Computed values

Nd2AlTiO5N [P21/m], gap: G0W0 by the Bethe-Salpeter equation (on r²SCAN's bands, from G0W0's gap) (remark: 4f levels left out) => calculated E_opt (lowest bright exciton, QP gap from G0W0) 3.33 eV
chrysoberyl (BeAl2O4), start: r²SCAN, carriers: holes by G0W0@r²SCAN => mh* (G0W0, lightest direction) 0.78 m_e, maximum directional hole effective mass (G₀W₀) 3.52 m_e, assured G0W0 hole DOS effective mass 2.15 m_e, G0W0 Fermi surface complexity factor for holes 1.6, assured p-type complexity factor calculated with G0W0 1.6
LiIr3O8 [#65] by r²SCAN => volume per atom 10.4 Å3/atom
BeGe2O5 [#58] by r²SCAN => D_calc 4.68 g cm⁻³, ΔE vs. competing phases 49 meV/atom, cohesion energy 5.29 eV atom⁻¹
CsAlO2 [Cmce], (010) surface by r²SCAN => valence band maximum below the vacuum level 3.63 eV
CsInTe2 [I-4m2], carriers: both by HSE => minimum eigenvalue of the electron effective mass tensor at the HSE06 level 0.18 m_e, me* (HSE06, heaviest direction) 0.19 m_e, assured electron DOS mass mde calculated with the HSE06 hybrid functional 0.18 m_e, electron complexity factor (HSE06) 0.9, assured Nv*K* for electrons (HSE06) 0.9, minimum same-k energy spacing from the lowest conduction band to the next near the conduction band minimum in HSE06 1.35 eV
HgSiN2 [#122] by r²SCAN => ε_elec from r2SCAN 6.82
TiNiSi [F-43m] by HSE06 with spin-orbit coupling where it matters, over all directions => effective mass of electrons 0.69 m_e
RbAgCuTaTe4 [#40], temperature: 300 by Boltzmann equation in the hybrid HSE06 => average phonon broadening relative to mode frequency at 300 K from the BTE with the HSE06 hybrid functional 17.91 %
NiHf2S4 [C2/m] by Boltzmann transport in two models of scattering (r²SCAN's bands fitted to HSE06's, with spin-orbit coupling) => two-signed thermopower at 300 K 1 uV/K
HfTiNb4O8N4 [Pc] by Meep, on r²SCAN with the gap of HSE06 => efficiency of one zone of a flat lens at a wavelength of 532 nm 80 %
VSbO3 [#148] by r²SCAN+rVV10 => calculated band gap 0.68 eV
ZnAl2GeN4 [#31], temperature: 300 by Boltzmann equation in PET-MAD, on a structure that the potential relaxed and DFT didn't => mean LTC at 300 K (phonon Boltzmann equation, machine-learned force field) 70.30 W/m·K, lattice contribution to the thermal conductivity at 300 K, maximum over all directions (Boltzmann transport, machine-learnt potential) 71.75 W/m·K, lattice contribution to the thermal conductivity at 300 K, minimized over direction (Boltzmann equation, ML interatomic potential) 67.46 W/m·K, ratio of largest to smallest principal lattice thermal conductivity at 300 K from the phonon Boltzmann equation with a machine-learnt potential 1.06, average lattice thermal conductivity without isotope scattering at 300 K from the Boltzmann transport equation with a machine-learned interatomic potential 75.54 W/m·K, average phonon broadening relative to mode frequency at 300 K from the BTE with a machine-learning force field 0.44 %
InAsS4 [I-4] by r²SCAN => volume per atom 26.4 Å3/atom
Ti2O3 [Pbcn], double counting: following, kelvin: 600 by r²SCAN+DMFT at 600 K, paramagnetic => DMFT gap in the paramagnetic phase 0.0 eV, max. long-lived local moment mz (DMFT, PM phase) 0.64 μ_B, largest equal-time local moment ⟨m_z²⟩^(1/2) from dynamical mean-field theory (DMFT) 1.32 μ_B; vs lab value: Ti2O3 (R-3c): band gap = 0.1 eV
HgBe3Te4 [#5], start: r²SCAN by GW (G0W0@r²SCAN) => calculated band gap 2.83 eV
Cu2Nb4O11 [#15] by r²SCAN+U => formation energy from the elements -2.53 eV atom⁻¹
ZnPt2O5 [#31] by GGA-PBEsol => shear modulus 67 GPa, Young's modulus 182 GPa
WOF6 [#8], (201)-oriented surface by r²SCAN+U+rVV10 => E_surf 0.12 J m⁻²
FeSn2SbO8 [#71] by r²SCAN+U => volume per atom 11.6 Å3/atom
Li2AgIn2AlTe6 [#122] by r²SCAN => formation energy from the elements -0.67 eV atom⁻¹
CdZnSn2Sb4 [#82] by Boltzmann equation in r²SCAN+rVV10 (remark: without scattering by electrons) => lattice thermal conductivity anisotropy κ_max/κ_min at 300 K (dispersion-corrected r2SCAN) 1, lattice thermal conductivity along the least conductive direction at 300 K (dispersion-corrected r2SCAN) 7.00 W/m·K, κl,avg (300 K, phonon BTE, r2SCAN) 7.20 W/m·K
CaTiSiO5 [#15] by PBE0 => volume per atom 11.5 Å3/atom; vs lab value: volume = 11.45 Å³/atom (diffraction)
Tb3HfS6 [#11] by r²SCAN+rVV10 => D_calc 6.88 g cm⁻³, ΔE vs. competing phases 42 meV/atom, DOS at the Fermi level 0.26 per eV per atom